Q: What does LDA give for Mn2CoPd (space group P4/mmm)?
A: The total magnetic moment per atom is 2.2 μB/atom.

Task: estimate the PBEsol+SOC result for Cr2PdTe6 (space group P-31m).
Answer: total magnetic moment per atom 0.6 μB/atom

Task: estimate the r2SCAN result for Co5CuTi6 (space group Cmmm) ((100) biaxial strain, ε = -1%).
Answer: total magnetic moment per atom 0.3 μB/atom

Q: What does HSE06 give for γ-MnS (space group P6_3mc) (remark: not the ground state)?
A: The total magnetic moment per atom is 2.5 μB/atom.

Task: estimate the r2SCAN result for Mo3Co3Ru (space group R3m) (at 8 GPa).
Answer: total magnetic moment per atom 0.8 μB/atom

Q: What does rev-vdW-DF2+U give for Mn3FeGe2F12 (space group C2)?
A: The total magnetic moment per atom is 1.1 μB/atom.

Q: What does LDA (VWN) give for MnFe3Pt (space group I4mm)?
A: The total magnetic moment per atom is 2.0 μB/atom.

Task: estimate the TM result for TaMoFe4 (space group P-3m1) (+2.4% biaxial strain in the (0001) plane).
Answer: total magnetic moment per atom 0.8 μB/atom

Task: estimate the HSE06 result for SrPbLa2CoTe2O12 (space group R3) (remark: doubtful: two programs disagree under PBEsol).
Answer: total magnetic moment per atom 0.2 μB/atom

Q: What does PBEsol give for PuB12 (space group Fm-3m)?
A: The total magnetic moment per atom is 0.3 μB/atom.

Task: estimate the MS-B86bl result for U4ReOsAl6 (space group P-3m1).
Answer: total magnetic moment per atom 0.7 μB/atom

Task: estimate the r2SCAN result for Mn3NbAg8 (space group P3m1) (P = 10 GPa).
Answer: total magnetic moment per atom 0.9 μB/atom

Q: What does HSE06 give for Heusler MnFe2Si ((001) biaxial strain, ε = +2%)?
A: The total magnetic moment per atom is 1.9 μB/atom.
As measured, unstrained MnFe2Si (Fm-3m) has a saturation moment per atom of 0.55 μB (polycrystal, 3 K, vibrating sample magnetometry).

Task: estimate the PBEsol+SOC result for YRu2Li3 (space group P6/mmm).
Answer: total magnetic moment per atom 0.1 μB/atom

Task: estimate the MS-PBEl result for ZrVFe3Co (space group R3m) (keeping the ZrNbFe3Co lattice).
Answer: total magnetic moment per atom 0.5 μB/atom

Q: What does PBEsol+SOC give for EuNi2In2 (space group C2/m)?
A: The total magnetic moment per atom is 1.4 μB/atom.

Task: estimate the HSE06 result for MnPdNi4 (space group F-43m) (↑↑↓↓ spin order).
Answer: total magnetic moment per atom 0.0 μB/atom

Task: estimate the r2SCAN result for Co15AgSn4 (space group P4/mmm).
Answer: total magnetic moment per atom 1.3 μB/atom

Q: What does LDA+SOC give for Ti2CoAl5 (space group P4/mmm) (P = 3 GPa)?
A: The total magnetic moment per atom is 0.0 μB/atom.

Task: estimate the HSE03 result for Co3Ni2 (space group P4/mmm) ((110) biaxial strain, ε = +2.25%).
Answer: total magnetic moment per atom 1.4 μB/atom
Experiment gives unstrained Co0.6Ni0.4 (alloy, Fm-3m) a saturation moment per atom of 1.33 μB.

Task: estimate the HISS result for TiMoFe2As4 (space group Pm) (keeping the CrMoFe2As4 lattice).
Answer: total magnetic moment per atom 0.8 μB/atom

Task: estimate the PBEsol result for D03 Fe3Ge ((110) biaxial strain, ε = +1%).
Answer: total magnetic moment per atom 1.3 μB/atom
As measured, unstrained Fe3Ge (Fm-3m) has a saturation moment per atom of 1.323 μB (saturation magnetisation).

Task: estimate the WC result for BaCoNi3O8 (space group R-3m).
Answer: total magnetic moment per atom 0.1 μB/atom

Q: What does HSE06 give for Rb2FeF5 (space group P4/mmm) (+1.5% [001] uniaxial strain)?
A: The total magnetic moment per atom is 0.0 μB/atom.

Task: estimate the r2SCAN result for BiCrO3 (space group R3c) (remark: not the ground state).
Answer: total magnetic moment per atom 0.6 μB/atom
Experiment gives BiCrO3 (C2/c) a saturation moment per atom of 0.01 μB (in a saturating field, approximate weak net moment of antiferromagnet, below 120 K).

Q: What does PBEsol give for Fe3PtPdNi7 (space group Pmmm)?
A: The total magnetic moment per atom is 1.1 μB/atom.

Task: estimate the TM result for TiMn2Mg (space group P4/mmm) (remark: doubtful).
Answer: total magnetic moment per atom 0.9 μB/atom

Task: estimate the r²SCAN+rVV10 result for awaruite (Ni3Fe).
Answer: total magnetic moment per atom 1.3 μB/atom
Experiment gives it a saturation moment per atom of 1.22 μB (single crystal, 300 K, atomically ordered, volume magnetization).

Q: What does HSE06 give for Ca4FeNi2C5 (space group C2/m) ((001) biaxial strain, ε = +1.5%) (remark: not the ground state)?
A: The total magnetic moment per atom is 0.2 μB/atom.

Task: estimate the r2SCAN result for MnCo4Al2Ga (space group Pmmm) (remark: doubtful).
Answer: total magnetic moment per atom 0.6 μB/atom

Q: What does PBEsol give for FeRhNi6 (space group Fmmm)?
A: The total magnetic moment per atom is 0.9 μB/atom.

Task: estimate the rMS-RPBEl result for RuCoNiCu2Al5 (space group Amm2).
Answer: total magnetic moment per atom 0.0 μB/atom